PBE+D3(BJ) run on GaScBAs₃ (P6₃mc, No. 186) finished: mean atomic volume = 16.8 Å^3/atom
GGA-PBE run on WTi₂VO₈ (Pmmm, No. 47) finished: net magnetization = 0.17 μ_B/atom
GGA-PBE run on InGa₃N₄ (Amm2, No. 38), under biaxial strain of -1.5% in the (010) plane finished: me* = 0.09 m0
LDA (VWN) run on TiTaCN (P3m1, No. 156) finished: density of states within about 0.2 eV of the Fermi energy = 0.742 states/eV per atom, Fermi-surface average of vF = 2.606 10⁵ m/s
PET-OMat-S (machine-learned potential) run on HfCu2Al (P4mm) finished: bulk modulus B0 = 124 GPa
PBE+D3(BJ) run on ScTaO2Te2 (P3m1) finished: D_calc = 7.469 g/cc, mean distance to the closest neighbouring atom = 2.370 angstrom, a-axis length = 3.315 angstrom, unit-cell edge length c = 11.98 angstrom, average nearest-neighbor distance at the 3-coordinate O site = 2.081 angstrom
LDA run on Au₅Bi (R32, No. 155), uniaxially strained by +0.8% along [11̄00] finished: calculated electronic band gap = 0.00 eV
r²SCAN run on Na₂O (Fm3̄m, No. 225) finished: mean atomic volume = 13.8 Å^3/atom; vs expt.: volume = 14.25 Å³/atom (diffraction)
HSEsol run on HfSiO₄ (P3̄m1, No. 164) finished: calculated minimum direct band gap = 5.393 eV
GGA-PBE run on Ca2Cr6P5 (I4/mmm) finished: mean atomic volume = 15.4 Å^3/atom
MACE-MPA-0+D3(BJ) (machine-learned potential) run on Rh2O3 (R-3c), +1.5% biaxial strain in the (10-10) plane finished: mean atomic volume = 10.9 Å^3/atom
GGA-PBE run on HfZrN₂ (P4/nmm, No. 129) finished: lowest zone-center optical phonon frequency (negative if imaginary) = 112.7 cm⁻¹
PBE+D3+SOC run on InGaPSb (Pmm2, No. 25), under biaxial strain of +2.4% in the (100) plane (remark: without LO-TO splitting) finished: top zone-centre optical mode = 290 cm⁻¹
PET-MAD-S 1.6 (machine-learned potential) run on ZnIn₂SiO₆ (R3̄, No. 148), under biaxial strain of +3% in the (0001) plane finished: mean atomic volume = 10.9 Å^3/atom
LDA run on HfNb₅N₆ (C2/m, No. 12), uniaxially strained by -1.2% along [100] finished: density of states within about 0.4 eV of the Fermi energy = 0.351 states/eV per atom, total energy per atom referenced to zero strain = 1.817 meV/atom, uniaxial stress σ (positive in tension) = -4.099 GPa
vdW-DF2 run on K₃Sb (P6₃/mmc, No. 194), at 2 GPa finished: calculated electronic band gap = 0.43 eV; vs expt.: K3Sb (hexagonal, P63/mmc): band gap = 1.1 eV (n-type photocathode)
PET-OMat-S (machine-learned potential) run on Cd₃ZnS₃Se (P3m1, No. 156) finished: c44 = 16.68 GPa, Poisson's ratio (Voigt–Reuss–Hill average) = 0.342, aggregate compressional wave velocity VP = 4.086 km s⁻¹, aggregate shear-wave velocity VS = 2.003 km s⁻¹, θD from the mean sound velocity = 227.4 K
PBE+D3 run on AuCuBrI (P3m1) finished: formation energy = -0.21 eV per atom
LDA run on AlN (P6₃/mmc, No. 194) finished: mean atomic volume = 14.9 Å^3/atom; vs expt.: AlN (P63mc): volume = 10.43 Å³/atom (diffraction)
GGA-PBE run on HfTaTiVSi8 (Cm) finished: calculated electronic band gap = 0.00 eV
PBE+D3(BJ) run on Mo3TaS8 (P-6m2) finished: mean atomic volume = 17.6 Å^3/atom
HSE run on MnSnCl₆ (R3, No. 146), under biaxial strain of +2% in the (0001) plane finished: maximum local spin moment = 4.554 μB
PET-OMat-S (machine-learned potential) run on TaNbC₂ (P4/mmm, No. 123), under biaxial strain of +1% in the (110) plane finished: total energy per atom referenced to zero strain = 4.616 meV/atom, half-trace of the in-plane stress tensor (compression negative) = 6.419 GPa
GGA-PBEsol run on ZrSiC₂ (P6₃mc, No. 186), under biaxial strain of -1% in the (101̄0) plane finished: unit-cell edge length c = 10.72 angstrom, D_calc = 4.560 g/cc, mean distance to the closest neighbouring atom = 1.941 angstrom, shortest Si–X distance (X in the first shell) = 1.847 angstrom, distance from Si to its farthest first-shell neighbor = 2.013 angstrom, relative change in the (101̄0) interplanar spacing = 0.833 %
optB86b-vdW run on NbAlN (P4/nmm, No. 129) (remark: doubtful: it includes the strain energy of another functional's geometry) finished: formation energy = -0.71 eV per atom
GGA-PBEsol run on PbSrTi₂O₆ (P4mm, No. 99), uniaxially strained by -3% along [110] (remark: doubtful) finished: direction-averaged hole mass mh (harmonic mean) = 1.450 m0
GGA-PBE run on Ag₂ZnO₂ (P2₁/c, No. 14), under biaxial strain of +1% in the (100) plane finished: calculated electronic band gap = 0.00 eV
PET-OMat-S (machine-learned potential) run on GeSi4C5 (R3m), +3% biaxial strain in the (0001) plane, other dimensions held finished: total energy per atom referenced to zero strain = 30.90 meV/atom, half-trace of the in-plane stress tensor (compression negative) = 14.18 GPa
GGA-PBE run on TaNbTe₅ (Pm, No. 6), at 8 GPa (remark: doubtful) finished: density of states within about 0.2 eV of the Fermi energy = 0.616 states/eV per atom
GGA-PBE run on In₃GaSe₃S, two-dimensional (2D) nanosheet, in-plane εxx = εyy = +2.4% finished: total energy per atom referenced to zero strain = 7.294 meV/atom, avg. in-plane σ2D (tension > 0) = 1.533 N/m
GGA-PBEsol run on HfZrSn₂Se₈, two-dimensional (2D) nanosheet, in-plane uniaxial ε = -1.2%, ⊥ shortest lattice translation finished: total energy per atom referenced to zero strain = 1.003 meV/atom, uniaxial stress (tension positive) = -0.640 N/m
LDA run on PbSnO₂, two-dimensional (2D) nanosheet, εxx = +1.5%, other strain components zero, x ∥ shortest lattice vector finished: calculated electronic band gap = 2.52 eV